Simulation summary

crystal & space group & case & functional & remark & result & experiment \\
\hline
iridium fluoride IrF$_{4}$ & Fdd2, #43 & at 5 gigapascals & r²SCAN & - & net magnetic moment μ 0.20 μ_B/atom & - \\
CrCoGe & P63/mmc & - & GGA-PBEsol & - & D(E) averaged from about 0.2 eV below to about 0.2 eV above E$_{F}$ 1.022 states/eV per atom; spin polarisation in the vicinity of the Fermi level 28.95 %; largest local magnetic moment (spin contribution) 1.628 μB & - \\
zirconium ruthenium silicide ZrRuSi & P$\bar{6}$2m, #189 & +4.5% [11$\bar{2}$0] uniaxial strain & r²SCAN & - & volume per atom 16.2 A^3/atom & unstrained ZrRuSi (P-62m): volume 15.78 Å³/atom (diffraction) \\
Pt$_{2}$Ga intermetallic & P6$_{3}$/mmc, #194 & - & GGA-PBEsol & - & enthalpy of formation -0.51 eV per atom & - \\
Li4HF3 & Pm-3m & +1.5% uniaxial strain along [111] & r²SCAN & doubtful: the differences between the cells may be largely numerical noise or rounding & harmonic average of the effective mass of holes over crystal directions 2.078 m0 & - \\
C4H3F2N & Pbca & - & GW (G0W0@r2SCAN) & - & theoretical VBM–CBM gap 6.19 eV & - \\
BaZn2Si & Pmmn & - & BEEF-vdW & - & theoretical VBM–CBM gap 0.00 eV & - \\
C$_{4}$H$_{6}$Cl$_{10}$Ge$_{4}$ & P$\bar{1}$, #2 & - & optB88-vdW & doubtful: it includes the strain energy of another functional's geometry & enthalpy of formation -0.59 eV per atom & - \\
Rh & Fm$\bar{3}$m, #225 & +2% [110] uniaxial strain & GGA-PBEsol & - & D(E) averaged from about 0.2 eV below to about 0.2 eV above E$_{F}$ 1.319 states/eV per atom; ⟨v$_{F}$⟩ 6.047 10⁵ m/s; E(ε) − E(0) 7.359 meV/atom; uniaxial tensile stress (negative in compression) 8.324 GPa & - \\
strontium cadmium fluoride SrCd$_{2}$F$_{6}$ & C2/m, #12 & - & SevenNet-0 (machine-learned potential) & - & volume per atom 18.1 A^3/atom & - \\
15R-CSi & R3m, #160 & +2.25% [11$\bar{2}$0]/[1$\bar{1}$00] shear strain & GGA-PBEsol & - & theoretical E$_{g}$ (direct) 3.083 eV & unstrained CSi (3C, F-43m): smallest direct gap 6.0 eV (298 K) \\
CuS2O7 & P-1 & on the lattice of CdS2O7 & vdW-DF2 & - & theoretical VBM–CBM gap 0.35 eV & - \\
ordered CuGaSi$_{0.5}$Ge$_{0.5}$Se$_{4}$ & C2, #5 & - & r²SCAN & - & volume per atom 23.5 A^3/atom & - \\
MnNbCo$_{4}$ intermetallic & F$\bar{4}$3m, #216 & - & r²SCAN & - & enthalpy of formation -0.16 eV per atom & - \\
Ba2CaB2O6 & R-3m & - & r²SCAN & - & mass density 4.707 g/cm3; average nearest-neighbor distance ⟨d$_{NN}$⟩ 1.729 Å; length of lattice vector a 5.501 Å; length of lattice vector c 17.46 Å; Ca-site bond length averaged over the 6 nearest neighbours 2.313 Å & - \\
Ca$_{2}$NiAu$_{3}$Ga$_{4}$ intermetallic & P$\bar{4}$m2, #115 & biaxially strained by +2.4% in the (100) plane & HISS & doubtful & E(ε) − E(0) 7.205 meV/atom & - \\